With DFT-LDA, we obtain for cubic Co (cobalt metal) in Pm-3n, #223 a theoretical Eg of 0.0 eV. When Co (P63/mmc) is measured, the band gap is 0 eV (a metal, no gap). With HSE, we obtain for In6S7 in P21/m (+1.5% biaxial strain in the (001) plane) a theoretical Eg of 0.9 eV. In experiments on unstrained In6S7 (P21/m), the band gap is 0.64 eV (single crystal, electrical conductivity and Hall coefficient against temperature). With HSE, we obtain for orthorhombic TiZr2C2 (titanium zirconium carbide) in Immm, #71 (+2% equibiaxial strain in (001)) a theoretical Eg of 0.0 eV. Calculations on tetragonal Y2Ni5Si2 (yttrium nickel silicide) in P4/mmm, #123 with HSE yield a theoretical Eg of 0.0 eV. With WC+SOC, we obtain for rocksalt cadmium monosulfide (remark: doubtful: the gap is so narrow that the bands may be crossed or inverted) a theoretical Eg of 0.1 eV. Experimentally, CdS (phase not stated) has a band gap of 2.4 eV (bulk crystal). With HLE17, we obtain for Rb2WBr6 in Fm-3m (on the lattice of Rb2UBr6) a theoretical Eg of 0.0 eV. With HSE, we obtain for n = 2 Ruddlesden–Popper Sr3Ti2O7 (+1.5% biaxial strain in (100), no Poisson relaxation) a theoretical Eg of 3.4 eV. When unstrained Sr3Ti2O7 (I4/mmm) is measured, the band gap is 3.22 eV (powder, photoelectrochemical photocurrent spectrum). Calculations on monoclinic GeIBr2 in C2/m, #12 with HSE06+D3 yield a theoretical Eg of 3.2 eV. Calculations on tetragonal ordered La2Ni3AuSi0.5Ge3.5 in I-42m, #121 with SG4 yield a theoretical Eg of 0.0 eV. With HISS, we obtain for rhombohedral WCo3Si4 (tungsten cobalt silicide) in R3, #146 a theoretical Eg of 0.0 eV. Calculations on tetragonal La-Ru-Pb compound LaRuPb in P4/nmm, #129 (cell parameters taken from LaRuGe) with HSE yield a theoretical Eg of 0.0 eV. Calculations on rhombohedral ZnGeS3 in R-3, #148 with GW (G0W0@r²SCAN) yield a theoretical Eg of 2.2 eV. Calculations on tetragonal MgAg2HfSe4 (magnesium silver hafnium selenide) in I-4, #82 with HSE12s yield a theoretical Eg of 2.9 eV. With r²SCAN+D4, we obtain for orthorhombic SeO2 (selenious anhydride) in Pmc21, #26 (+1.5% equibiaxial strain in (100)) a theoretical Eg of 4.2 eV. With HSE, we obtain for orthorhombic ordered KLi2Sb0.5As0.5 in Pmm2, #25 (+2.25% biaxial strain in (001), no Poisson relaxation) a theoretical Eg of 1.3 eV. With HSE, we obtain for tetragonal Ga4NPAs2 in P-4m2, #115 a theoretical Eg of 0.8 eV.